Computed values

At the SevenNet-l3i5 (machine-learned potential) level, ScAl3O6 (P-6m2) shows a Hill shear modulus of 40.28 GPa, an aggregate Young's modulus Y (VRH) of 113.3 GPa, an elastic stiffness coefficient c11 of 292.4 GPa, an elastic stiffness coefficient c12 of 273.9 GPa, an elastic stiffness coefficient c13 of 100.8 GPa and an elastic stiffness coefficient c33 of 305.1 GPa.

At the HSE06 hybrid DFT level, orthorhombic CuTi (Cmmm, no. 65) (remark: doubtful: it includes the strain energy of another functional's geometry) shows a ΔHf of 0.04 eV per atom. When CuTi (P4/nmm) is measured, the formation enthalpy is -22.2 kJ/mol (powder, calorimetry).

At the DFT (PBEsol) level, MgHfZnGa (Pmmm) shows a K0 of 96 GPa.

At the HSE06+D3(BJ) level, TiSnPtS6 (R3) (+2.4% biaxial strain in the (0001) plane) shows a lowest zone-centre optic mode frequency (negative when imaginary) of 42.55 1/cm.

According to PET-OMAD-S (machine-learned potential), In2Ga2AlSb5 (Imm2) has a Hill shear modulus of 22.71 GPa, an aggregate Young's modulus Y (VRH) of 58.33 GPa, a Voigt-Reuss-Hill Poisson ratio ν_VRH of 0.284, a HV (empirical estimate) of 3.429 GPa, a polycrystalline P-wave velocity of 3.739 km s⁻¹ and a vt (polycrystal) of 2.052 km s⁻¹.

According to DFT (PBEsol), hexagonal In3AgIrTi3 (P-6, no. 174) has an elastic stiffness coefficient c44 of 72.76 GPa, a Voigt-Reuss-Hill Poisson ratio ν_VRH of 0.275, a polycrystalline P-wave velocity of 4.674 km s⁻¹, a vt (polycrystal) of 2.603 km s⁻¹ and a θD^el of 329.1 K.

At the r2SCAN meta-GGA level, monoclinic LaCa2Se3 (C2/m, no. 12) shows a unit-cell parameter a of 7.294 angstrom, a unit-cell edge length b of 4.213 angstrom, a lattice parameter c of 10.49 angstrom, a ρ of 4.698 g/cm3, an average nearest-neighbor distance ⟨dNN⟩ of 2.979 angstrom and an average distance d_avg from La to the 6 nearest atoms of 3.060 angstrom.

At the r2SCAN meta-GGA level, 2H-SiC (P63mc) (-1.6% uniaxial strain along [1-100]) (remark: without LO-TO splitting) shows a highest Γ-point phonon frequency of 854 1/cm. Measurements on unstrained SiC (3-layer polytype, F-43m) find a highest zone-centre phonon of 795 cm⁻¹ (Raman).

At the MS-B86bl level, Ge6SiC (R3m) (-0.5% uniaxial strain along [0001]) shows a density of electronic states g(E) within roughly 0.2 eV on either side of the Fermi level of 0.060 states/eV per atom.

At the SCAN level, Zr2S (P-3m1) shows a density of electronic states g(E) within roughly 0.2 eV on either side of the Fermi level of 0.355 states/eV per atom and an average band velocity magnitude at EF of 4.011 10⁵ m/s.

At the DFT (PBEsol) level, rhombohedral WSc6O12 (R-3, no. 148) shows a lowest zone-centre optic mode frequency (negative when imaginary) of 132.8 1/cm.

According to PET-OMat-S (machine-learned potential), orthorhombic AlGa3P2As2 (Fmm2, no. 42) has a volume per atom of 22.2 Å3/atom.

According to HSE06 hybrid DFT, monoclinic In2KCsO2 (Cm, no. 8) has a volume per atom of 26.2 Å3/atom.

At the DFT (PBEsol) level, CsNaAg2Te2 (P-3m1) (remark: doubtful) shows an orientationally averaged electronic relative permittivity εr,∞ of 9.635 and a long-wavelength index of refraction (isotropic average) of 3.104.

At the r2SCAN meta-GGA level, rhombohedral Zn3Be2Se4Te (R3m, no. 160) shows a volume per atom of 21.6 Å3/atom.

According to HSE06 hybrid DFT, L12 Pd3Pt (remark: without LO-TO splitting) has a highest Γ-point phonon frequency of 219 1/cm.

According to r2SCAN meta-GGA, trigonal Ag2BaS2 (P-3m1, no. 164) has an orientationally averaged electronic relative permittivity εr,∞ of 6.416 and a long-wavelength index of refraction (isotropic average) of 2.533.

At the r2SCAN meta-GGA level, rhombohedral Zn3Mg2SSe4 (R3m, no. 160) (-1.6% (10-10) biaxial strain) (remark: without LO-TO splitting) shows a highest Γ-point phonon frequency of 346 1/cm.

At the MS2 level, cubic Al2AuPt (Fm-3m, no. 225) (keeping the PtPdAl2 lattice) shows a density of electronic states g(E) within roughly 0.2 eV on either side of the Fermi level of 0.224 states/eV per atom and an average band velocity magnitude at EF of 11.99 10⁵ m/s.

At the HSE06 hybrid DFT level, orthorhombic Ti3Se (Cmcm, no. 63) (keeping the Ti3S lattice) shows a calculated band gap Eg of 0.00 eV.

According to HSE06 hybrid DFT, tetragonal Zn2SnPbTe4 (I-4, no. 82) has a ΔHf of -0.31 eV per atom.

At the GFN1-xTB (tight binding) level, monoclinic Ge5Si3 (Pm, no. 6) shows a volume per atom of 23.4 Å3/atom.

At the r²SCAN+D3(BJ) level, trigonal GaSiO3 (P-31m, no. 162) shows a calculated band gap Eg of 4.31 eV.

According to LAK, Al5PSb4 (I-4) (-1.2% biaxial strain in the (001) plane) has a strain energy of 2.581 meV atom⁻¹ and a mean biaxial stress (tension positive) of -1.233 GPa.